Computed values

Task: estimate the GGA-PBEsol result for orthorhombic La$_2$AlSi (Amm2, no. 38).
Answer: formation enthalpy -0.6 eV atom⁻¹

Task: estimate the SCAN result for tetragonal ordered In$_{0.875}$Ga$_{0.125}$Sb (P$\bar{4}$m2, no. 115) (remark: doubtful: it includes the strain energy of another functional's geometry).
Answer: formation enthalpy -0.2 eV atom⁻¹

Q: What does GGA-PBEsol give for orthorhombic ordered ZnP$_{0.5}$Sb$_{1.5}$ (Cmc2$_1$, no. 36)?
A: The formation enthalpy is 0.1 eV atom⁻¹.

Task: estimate the GGA-PBEsol result for Li3N (Pm-3m).
Answer: formation enthalpy -0.4 eV atom⁻¹
Measurements on Li3N (P6/mmm) find a formation enthalpy of -166.1 kJ/mol (powder, high-temperature oxide melt drop solution calorimetry).

Task: estimate the DFT-LDA result for orthorhombic Pt$_3$Ni$_3$Cd$_2$ (Pmmm, no. 47) (remark: doubtful: it includes the strain energy of another functional's geometry).
Answer: formation enthalpy 0.0 eV atom⁻¹

Q: What does SevenNet-l3i5 (machine-learned potential) give for orthorhombic ordered PtGe$_{0.5}$Si$_{0.5}$ (Pmma, no. 51)?
A: The formation enthalpy is -0.5 eV atom⁻¹.

Task: estimate the r²SCAN result for monoclinic Sm$_2$NiZnO$_6$ (C2/m, no. 12) (remark: doubtful: it includes the strain energy of another functional's geometry).
Answer: formation enthalpy -2.4 eV atom⁻¹

Q: What does optB86b-vdW give for monoclinic Ag$_2$AlInO$_4$ (P2/m, no. 10)?
A: The formation enthalpy is -1.6 eV atom⁻¹.

Q: What does GGA-PBEsol give for orthorhombic LaSc$_3$Se$_6$ (Imm2, no. 44)?
A: The formation enthalpy is -1.6 eV atom⁻¹.

Q: What does r²SCAN give for tetragonal Sr$_4$Pb$_3$O$_{10}$ (I4/mmm, no. 139)?
A: The formation enthalpy is -2.0 eV atom⁻¹.

Q: What does TM give for Mg4Zn3CdS8 (C2) (remark: doubtful: it includes the strain energy of another functional's geometry)?
A: The formation enthalpy is -1.1 eV atom⁻¹.

Q: What does r²SCAN give for hexagonal Ca$_3$Ta$_2$O$_3$Se$_4$ (P6$_3$, no. 173)?
A: The formation enthalpy is -2.2 eV atom⁻¹.

Task: estimate the rMS-RPBEl result for Zr2MoGe2 (P4/mbm).
Answer: formation enthalpy -0.7 eV atom⁻¹

Task: estimate the GGA-PBEsol result for monoclinic AuBi$_2$S$_3$F (P2$_1$/m, no. 11).
Answer: formation enthalpy -0.6 eV atom⁻¹

Q: What does HSE give for GeTe2 (P41212)?
A: The formation enthalpy is 0.0 eV atom⁻¹.

Task: estimate the PET-OMAD-S (machine-learned potential) result for tetragonal SrSc$_4$Ga$_5$ (P4/mmm, no. 123).
Answer: formation enthalpy -0.6 eV atom⁻¹

Task: estimate the BEEF-vdW result for hexagonal BaIrGa$_2$ (P6$_3$/mmc, no. 194) (remark: doubtful: it includes the strain energy of another functional's geometry).
Answer: formation enthalpy -0.5 eV atom⁻¹

Q: What does HSE give for PbHg4SeTe4 (Imm2)?
A: The formation enthalpy is -0.3 eV atom⁻¹.

Q: What does HSE give for Al6PSb5 (Pmmm) (remark: doubtful: it includes the strain energy of another functional's geometry)?
A: The formation enthalpy is 0.2 eV atom⁻¹.

Task: estimate the rev-vdW-DF2 result for SbSc3Se6 (P21/m).
Answer: formation enthalpy -1.3 eV atom⁻¹

Q: What does RPA@r2SCAN give for MgLa2HfO6 (R3) (remark: doubtful: it includes the strain energy of another functional's geometry)?
A: The formation enthalpy is -3.6 eV atom⁻¹.

Q: What does DFT-LDA give for trigonal ZrV$_2$Se$_6$ (P$\bar{3}$1m, no. 162) (remark: doubtful: it includes the strain energy of another functional's geometry)?
A: The formation enthalpy is -0.9 eV atom⁻¹.

Task: estimate the r²SCAN result for rhombohedral CaCrH$_6$ (R$\bar{3}$, no. 148).
Answer: formation enthalpy 0.0 eV atom⁻¹

Task: estimate the DFT-LDA result for rhombohedral Ag$_3$TeSe$_3$Br (R3m, no. 160) (remark: doubtful: it includes the strain energy of another functional's geometry).
Answer: formation enthalpy -0.1 eV atom⁻¹